Calculated properties

When Ge (Fd-3m) at ambient pressure is measured, the volume is 22.63 Å³/atom (298 K, diffraction). Calculations on Ge-IV (at a pressure of 2 GPa) with SevenNet-0 (machine-learned potential) yield a V/N of 21.1 Å^3/atom.
With PBE, we obtain for ordered LiHgSnSb1.5As0.5 (space group Fmm2, no. 42) a formation energy per atom of -0.11 eV atom⁻¹.